Computed values

At the DFT (PBEsol) level, HfTe (I41md) (+6.75% shear strain between [110] and [001]) (remark: without LO-TO splitting) shows a top optical phonon of 194 cm-1.
According to DFT (PBEsol), vacancy-ordered double perovskite Cs2PtCl6 (Fm-3m) (at 1 GPa) (remark: without LO-TO splitting) has a top optical phonon of 337 cm-1. In the lab, Cs2PtCl6 (Fm-3m) at ambient pressure shows a highest zone-centre phonon of 338.9 cm⁻¹ (low-temperature Raman).
According to hybrid DFT (HSE06), BaNaAuF6 (C2) (remark: without LO-TO splitting) has a top optical phonon of 643 cm-1.
At the DFT (PBEsol) level, Cs6AgAuO2 (P-6m2, #187) (remark: without LO-TO splitting) shows a top optical phonon of 317 cm-1.
At the DFT (PBEsol) level, Hf2ZrCN2 (I4/mmm) (remark: without LO-TO splitting) shows a top optical phonon of 588 cm-1.
According to DFT (PBEsol), AlNbO4 (I-4m2, #119) (remark: without LO-TO splitting) has a top optical phonon of 701 cm-1.
At the DFT (PBEsol) level, MoIn2SbO8 (Cmmm, #65) (remark: not the ground state; without LO-TO splitting) shows a top optical phonon of 763 cm-1.
According to DFT (r2SCAN), CuScS2 (I-42d) (+2.25% shear strain between [001] and [110]) (remark: without LO-TO splitting) has a top optical phonon of 364 cm-1.
According to DFT (PBEsol), Ga2AlP2As (P-3m1, #164) (at 1.5 GPa) (remark: without LO-TO splitting) has a top optical phonon of 283 cm-1.
According to DFT-LDA, Pd2PtAu (P4/mmm, #123) (remark: without LO-TO splitting) has a top optical phonon of 213 cm-1.
According to HSEsol, CoBiSe (Pmn2_1, #31) (remark: without LO-TO splitting) has a top optical phonon of 291 cm-1.
According to PET-MAD-S 1.6 (machine-learned potential), Tl2CaGeS4 (I-42m, #121) (remark: without LO-TO splitting) has a top optical phonon of 358 cm-1.
According to DFT (PBEsol), Ga5AlAs2Sb4 (P3m1, #156) (remark: without LO-TO splitting) has a top optical phonon of 322 cm-1.
According to r2SCAN+D3(BJ), KHCl2 (I4/mcm, #140) (remark: without LO-TO splitting) has a top optical phonon of 892 cm-1.
According to DFT (PBEsol), IrAgCu2 (P4/mmm, #123) (at 5 GPa) (remark: without LO-TO splitting) has a top optical phonon of 245 cm-1.
According to DFT (PBEsol), BaRh2As2 (I4/mmm, #139) (on the lattice of BaRh2P2) (remark: without LO-TO splitting) has a top optical phonon of 288 cm-1.
According to SevenNet-l3i5 (machine-learned potential), Ni3SbSn2 (P6/mmm, #191) (remark: without LO-TO splitting) has a top optical phonon of 206 cm-1.
At the DFT (r2SCAN) level, Ti5Te (Cmmm, #65) (remark: without LO-TO splitting) shows a top optical phonon of 276 cm-1.
At the HSE12 level, ScZrIn (I4mm) (remark: without LO-TO splitting) shows a top optical phonon of 246 cm-1.
According to PET-OMAD-S (machine-learned potential), NbSi2C3 (I-4m2) (remark: without LO-TO splitting) has a top optical phonon of 789 cm-1.
At the DFT (PBEsol) level, palmierite-type Ba3Nb2O8 (-2.4% biaxial strain in the (0001) plane) (remark: without LO-TO splitting) shows a top optical phonon of 852 cm-1.
At the HISS level, MgScZnGa (Pmmm, #47) (remark: without LO-TO splitting) shows a top optical phonon of 289 cm-1.
At the hybrid DFT (HSE06) level, NaY2AgSe4 (P2/m, #10) (-2% uniaxial strain along [010]) (remark: without LO-TO splitting) shows a top optical phonon of 223 cm-1.
According to hybrid DFT (HSE06), Ba2FeO2F2 (I4/mmm) (on the lattice of Sr2FeO2F2) (remark: without LO-TO splitting) has a top optical phonon of 465 cm-1.